| Formula | Symmetry | Case | Functional | Theoretical band gap [eV] | measured |
|---|---|---|---|---|---|
| strontium niobium oxide SrNb2O6 | P-31m | - | DFT-HSE06 | 5.30 | SrNb2O6 (P21/c): band gap = 4.18 eV (powder, UV-vis diffuse reflectance absorption edge) |
| SiSe | Cmc21 | - | DFT-HSE06 | 1.45 | - |
| AlSiAsO6 | P42nm | - | DD-r2SCANH with spin-orbit coupling | 6.27 | - |
| Be8Ni16Si8H | Immm | nonmagnetic calculation | DFT-r2SCAN | 0.00 | - |
| Mg6CdBi intermetallic | P-6m2 | - | DFT-PBEsol | 0.00 | - |
| Rb2HgCd2Te4 | I222 | - | G0W0 with spin-orbit coupling | 2.17 | - |
| Li2PO2N | Cmc21 | - | DFT-HSE06 | 7.58 | - |
| radium zirconium oxide RaZrO3 | Pm-3m | - | DFT-HSE06 | 4.71 | - |
| orthorhombic ZnGeN2 | Pna21 | - | DFT-HSE06 | 3.30 | band gap = 3.4 eV (photoluminescence) |
| Pd9Cs2Ge2Si2 | P-62m | - | DFT-r2SCAN | 0.00 | - |
| Ba2Pt3 intermetallic | Cmce | - | r2SCAN+rVV10 | 0.00 | - |
| CsPt4Cd4 | P4/mmm | - | DFT-r2SCAN | 0.00 | - |
| cesium protactinium phosphide CsPaP2 | R-3m | - | HSE06 with spin-orbit coupling | 1.96 | - |
| Ru2Ba5O9I2 | R-3m | - | DFT-HSE06 | 2.60 | - |
| PtSO4 | Pccm | - | DFT-HSE06 | 3.06 | - |
| bismuth oxide Bi2O3 | R3 | - | DFT-HSE06 | 3.16 | Bi2O3 (P21/c): band gap = 2.8 eV (approximate) |